compound; symmetry; case; functional; result; experiment
Ga2InP2Sb; No. 156; -; r2SCAN meta-GGA; "shear modulus (Hill average) 38.12 GPa; Young's modulus (Hill average) 95.52 GPa; elastic constant C11 119.1 GPa; elastic constant C12 38.91 GPa; elastic constant C13 31.21 GPa; elastic constant C33 139.4 GPa"; -
cubic Ca2Si; -; -; DFT (PBE); "shear modulus (Hill average) 24.80 GPa; Young's modulus (Hill average) 60.84 GPa; elastic constant C11 83.22 GPa; elastic constant C12 14.03 GPa; elastic constant C44 19.80 GPa"; -
SiSSe; No. 156; at the lattice parameters of GeSSe; PET-OMat-S+D3(BJ) (machine-learned potential); "shear modulus (Hill average) 13.97 GPa; Young's modulus (Hill average) 32.98 GPa; elastic constant C11 110.2 GPa; elastic constant C12 28.38 GPa; elastic constant C13 0.99 GPa; elastic constant C33 2.85 GPa"; -
ordered Sn0.75Si0.25; No. 115; -; PET-OMAD-S (machine-learned potential); "shear modulus (Hill average) 20.30 GPa; Young's modulus (Hill average) 53.25 GPa; elastic constant C11 80.25 GPa; elastic constant C12 24.40 GPa; elastic constant C13 37.18 GPa; elastic constant C33 66.58 GPa"; -
TaB2; No. 194; -; r²SCAN+rVV10; "shear modulus (Hill average) 248.9 GPa; Young's modulus (Hill average) 584.1 GPa; elastic constant C11 594.8 GPa; elastic constant C12 128.2 GPa; elastic constant C13 144.2 GPa; elastic constant C33 666.1 GPa"; TaB2 (P6/mmm): shear modulus = 228 GPa (powder), Young's modulus = 478 GPa (ceramic, 298 K, extrapolated to zero porosity)
ordered WS1.5Te0.5; No. 26; -; PET-OMat-S+D3(BJ) (machine-learned potential); "shear modulus (Hill average) 38.70 GPa; Young's modulus (Hill average) 94.73 GPa; Poisson's ratio (Hill average) 0.224"; -
CuAu-ordered Ga2PAs; P-4m2; -; GFN1-xTB (tight binding); "shear modulus (Hill average) 33.55 GPa; Young's modulus (Hill average) 85.42 GPa; elastic constant C11 114.1 GPa; elastic constant C12 29.06 GPa; elastic constant C13 46.06 GPa; elastic constant C33 94.49 GPa"; -
Li2SnMoO6; No. 148; -; SevenNet-0 (machine-learned potential); "shear modulus (Hill average) 59.91 GPa; Young's modulus (Hill average) 154.4 GPa; elastic constant C11 206.9 GPa; elastic constant C12 69.73 GPa; elastic constant C13 91.02 GPa; elastic constant C33 176.2 GPa"; -